First-principles data

Q: What does DFT-r2SCAN give for Pr2NF3 in C2/m, monoclinic?
A: The electron DOS effective mass is 5.4 m_0, the effective DOS N_c (T = 300 K) is 3.1e+20 per cm³, the gap to the next-higher conduction band is 0.45 eV, the effective mass of a hole (m*_h) is 2.2 m_0, the m_dh* is 6.3 m_0 and the 300 K effective density of valence-band states N_V is 4e+20 per cm³.

Task: estimate the r2SCAN+rVV10 shifted to the HSE06 gap result for TlBi3O4Cl2 in Amm2, orthorhombic.
Answer: n_∞ 2.31, high-frequency dielectric constant 5.33, RI at 589 nm 2.42, long-wavelength refractive-index anisotropy 0.084, refractive-index anisotropy at 589 nm 0.073 and direct absorption onset at α = 1 μm⁻¹ 2.84 eV

Measurements on BaMnSb2 (I4/mmm) find an ordered moment of 3.95 μB (for Mn, at 4 K, by neutron diffraction, on a single crystal).
Task: estimate the r2SCAN+rVV10 result for BaMnSb2 in I4/mmm, tetragonal.
Answer: maximum local spin magnetic moment μ_spin within a sphere 4.16 Bohr magnetons

Q: What does r2SCAN+rVV10 give for NaW2O2F9 in P2/c, monoclinic?
A: The cohesive energy per atom with spin-orbit coupling (SOC) is 5.06 eV atom⁻¹.

Q: What does DFT-r2SCAN give for Ra3CaTa2O9 in P-3m1, trigonal?
A: The mean Bader basin volume V_Bader of Ra is 25.1 Å^3, the mean Bader basin volume V_Bader of Ca is 11.0 Å^3, the mean Bader basin volume V_Bader of Ta is 9.1 Å^3 and the mean Bader basin volume V_Bader of O is 13.7 Å^3.

Q: What does r2SCAN+rVV10 give for Y8CTe3Se3 in R-3m, rhombohedral?
A: The small-sphere absorption in water over the 400–700 nm range is 26 μm²/μm³ and the small-sphere absorption in water over the 700–1350 nm range is 8.5 μm²/μm³.

Q: What does r2SCAN+U give for ZnCr2O6 in C2/m, monoclinic?
A: The single-crystal elastic constant C44 is 30.7 GPa, the single-crystal elastic constant C55 is 45.7 GPa, the single-crystal elastic constant C66 is 17.5 GPa, the single-crystal elastic constant C15 is -19.0 GPa, the single-crystal elastic constant C25 is -14.2 GPa and the single-crystal elastic constant C35 is -18.2 GPa.

Task: estimate the DFT-HSE06 result for Fe5V(PO4)6 in P1, triclinic.
Answer: computed VBM–CBM gap 1.38 eV

Q: What does DFT-HSE06 give for Sr2Cu2TeSF2 in P4mm?
A: The computed VBM–CBM gap is 2.27 eV.

Task: estimate the DFT-r2SCAN result for FeTi3S6 in P-31c, trigonal.
Answer: mean atoms-in-molecules (AIM) charge on Fe 1.17 e, mean atoms-in-molecules (AIM) charge on Ti 1.74 e and mean atoms-in-molecules (AIM) charge on S -1.06 e

Task: estimate the DFT-HSE06 result for RbKMgH4 in Cmcm, orthorhombic.
Answer: computed VBM–CBM gap 4.38 eV

Q: What does r2SCAN+rVV10 give for PbHoInBr6 in P-31c, trigonal?
A: The mean atoms-in-molecules (AIM) charge on Pb is 1.21 e, the mean atoms-in-molecules (AIM) charge on Ho is 2.02 e, the mean atoms-in-molecules (AIM) charge on In is 0.78 e and the mean atoms-in-molecules (AIM) charge on Br is -0.67 e.

Task: estimate the DFT-r2SCAN result for Ni2RhInB in P4/mmm, tetragonal.
Answer: width of the energy range where the principal components of Re ε differ in sign 0.00 eV and mean interband ε″ (800–2500 nm) 26

Q: What does DFT-r2SCAN give for VMnP2 in Pmc21?
A: The mean atoms-in-molecules (AIM) charge on V is 1.21 e, the mean atoms-in-molecules (AIM) charge on Mn is 0.86 e and the mean atoms-in-molecules (AIM) charge on P is -1.03 e.

Task: estimate the DFT-r2SCAN result for BaCu2Ga5 in Immm, orthorhombic.
Answer: volume per atom 18.7 Å³/atom

Q: What does DFT-r2SCAN give for Ag2IrO4 in C2/m, monoclinic?
A: The Ir atomic magnetic moment μ(Ir) is 0.32 Bohr magnetons.